First-principles data

With MACE-MPA-0 (machine-learned potential), we obtain for NaSrPbNbO6 (No. 216) a V/N of 14.4 Å³ per atom. Calculations on W2VO6 (No. 136) with DFT-HSE06 yield a V/N of 10.7 Å³ per atom. Calculations on BiNbO4 (bismuth orthoniobate) (No. 36) with MACE-MPA-0+D3(BJ) (machine-learned potential) yield a V/N of 14.0 Å³ per atom. Measurements on BiNbO4 (P-1) find a volume of 13.55 Å³/atom (diffraction). Calculations on Y3CoC4 (No. 12) with r2SCAN+rVV10 yield a V/N of 14.3 Å³ per atom. With PET-OMat-S (machine-learned potential), we obtain for ordered Cs0.5Rb0.5KPtTe2 (No. 5) (-0.5% equibiaxial strain in (010)) a V/N of 35.8 Å³ per atom. Calculations on CoNiCu4Al4 (No. 8) (-0.5% uniaxial deformation along [001]) with DFT-PBEsol yield a V/N of 12.9 Å³ per atom. Calculations on C5H4N2O2 (P21/m) (at 2 GPa) with r2SCAN+D3(BJ) yield a V/N of 8.6 Å³ per atom. Experiment gives C5H4N2O2 (P21/m) at ambient pressure a volume of 10.17 Å³/atom (293 K, diffraction). With DFT-HSE06, we obtain for NiAs-type titanium(II) selenide (pressurized to 3 GPa) a V/N of 16.3 Å³ per atom. When TiSe (P63/mmc) at ambient pressure is measured, the volume is 17.06 Å³/atom (diffraction). With PET-OMat-S+D3(BJ) (machine-learned potential), we obtain for LaZnGeI (No. 166) (+2.4% equibiaxial strain in (0001)) a V/N of 29.4 Å³ per atom. Calculations on C6H9AlF3NO (P21/c) with HSE06+D3(BJ) yield a V/N of 10.0 Å³ per atom. Calculations on TlRuCrO6 (No. 162) with DFT-PBEsol (remark: doubtful) yield a V/N of 11.7 Å³ per atom. Calculations on MgHg2Te3 (No. 36) with DFT-r2SCAN yield a V/N of 34.9 Å³ per atom. Calculations on PbGeAs2 (No. 122) with WC yield a V/N of 26.1 Å³ per atom. Calculations on rock-salt tantalum(IV) carbide (No. 225) (+1.6% uniaxial deformation along [110]) with DFT-HSE06 yield a V/N of 11.1 Å³ per atom. Experimentally, unstrained TaC (Fm-3m) has a volume of 11.04 Å³/atom (diffraction). Calculations on Nb4HgC2As (No. 187) with DFT-PBEsol yield a V/N of 14.7 Å³ per atom. With DFT-r2SCAN, we obtain for SrNiSn3 (No. 107) a V/N of 24.6 Å³ per atom. Measurements on it find a volume of 24.44 Å³/atom (diffraction).